Sb2Se3 (diantimony triselenide) (space group Pnma, #62), 2D sheet, N = 2 layers by LDA -> E_vac − E_VBM 5.20 eV; vs lab value: Sb2Se3 (orthorhombic, Pbnm setting, Pnma): ionisation energy 5.13 eV ((100) face, XPS valence band edge and secondary electron cut-off)
3C-SiC (space group F-43m), (110) surface, 7.7 Å film, hydrogen-capped by PBE -> E_vac − E_VBM 5.05 eV
ordered Hf0.5Zr0.5O2 (space group Cmmm, #65), (100) surface, 13.7 Å thick by PBEsol -> E_vac − E_VBM 7.41 eV
NaSbO2 (sodium metaantimonite) (space group C2/c, #15), (001) surface, 10.9 Å thick by PBEsol -> E_vac − E_VBM 4.75 eV
Bi3SbSeTe5, V_{Te}× (site 5 of 5) in a sheet, 20 atoms per supercell by PBEsol (remark: doubtful) -> E_vac − E_VBM 4.95 eV
GeSb2Se2Te2 (space group R3m), sheet, 1 layer by r2SCAN+rVV10 (remark: doubtful) -> E_vac − E_VBM 5.97 eV
ZrSn3Se8 (space group P-3m1, #164), 2D sheet, N = 2 layers by LAK -> E_vac − E_VBM 6.44 eV
γ-CuI (space group F-43m), (110) surface, 6.3 Å film by PBE+D3(BJ) -> E_vac − E_VBM 4.89 eV; vs lab value: CuI (F-43m): ionisation energy 6 eV (photoemission threshold)